crystal; space group; system; functional; remark; result; experiment
Mg2Cd2HgTe5; No. 5; neutral Hg on the Cd site, 30-atom simulation cell; hybrid DFT (HSE06); -; "calculated widest gap near the Fermi level 1.718 eV; calculated gap between filled and empty levels 1.718 eV"; -
In7P3As4; No. 44; -; hybrid DFT (HSE06); -; "calculated widest gap near the Fermi level 0.756 eV; calculated gap between filled and empty levels 0.756 eV"; -
Al2Te3 (dialuminum tritelluride); No. 9; substitutional Hg on the Al site (site 2 of 2), 1-in-24 replacement; hybrid DFT (HSE06); -; "calculated widest gap near the Fermi level 2.097 eV; calculated gap between filled and empty levels 0.000 eV"; undoped Al2Te3 (phase not stated): band gap 2.5 eV
Li2B4O7; I41cd; -; hybrid DFT (HSE06); -; "calculated widest gap near the Fermi level 7.501 eV; calculated gap between filled and empty levels 7.501 eV"; optical gap 7.3 eV (absorption edge)
HfV2O7; Pa-3; -; DD-r²SCANH; -; "calculated widest gap near the Fermi level 5.312 eV; calculated gap between filled and empty levels 5.312 eV"; -
Cu2GaAlTe4; No. 121; substitutional Mn on the Cu site, 1-in-8 replacement; HISS; doubtful: the moment doesn't fit the electron count, so bands are partly filled on this k-mesh; "calculated widest gap near the Fermi level 1.269 eV; calculated gap between filled and empty levels 0.000 eV; net spin moment of the cell 4.75 μB; largest spin moment on one atom 4.636 μB"; Cu2GaAlTe4 (alloy, I-42d): band gap 1.42 eV (nanostructure)
NaMgIrH6; No. 216; substitutional Ca on the Mg site, 1-in-4 replacement; hybrid DFT (HSE06); -; "calculated widest gap near the Fermi level 4.650 eV; calculated gap between filled and empty levels 4.650 eV"; -
Sc2Te3 (scandium sesquitelluride); No. 2; substitutional As on the Te site (site 1 of 6), 1-in-24 replacement; hybrid DFT (HSE06); doubtful: the k-mesh, or the interpolation on it, may be too coarse; calculated widest gap near the Fermi level 0.711 eV; -
wurtz-stannite Ag2CdSiS4; -; substitutional Pt on the Cd site, 1-in-4 replacement; sX-LDA; -; "calculated widest gap near the Fermi level 0.877 eV; calculated gap between filled and empty levels 0.877 eV"; undoped Ag2CdSiS4 (Pmn21): band gap 2.56 eV (powder, diffuse reflectance)
MgCd3Se2Te2; No. 156; neutral Mg-site vacancy (next to 3 Se and 1 Te), 48-atom simulation cell; r²SCAN+D3(BJ)-ATM; doubtful: the moment doesn't fit the electron count, so bands are partly filled on this k-mesh; "calculated widest gap near the Fermi level 0.783 eV; calculated gap between filled and empty levels 0.000 eV"; -
Ba2GeTe2F2; No. 115; neutral Te on the Ge site, 28-atom simulation cell; CAM-B3LYP+SOC; -; "calculated widest gap near the Fermi level 3.025 eV; calculated gap between filled and empty levels 3.025 eV"; -
ordered Sn0.25Ge0.375Si0.375; No. 38; neutral Ge on the Sn site, 32-atom simulation cell; hybrid DFT (HSE06); -; "calculated widest gap near the Fermi level 0.480 eV; calculated gap between filled and empty levels 0.480 eV"; -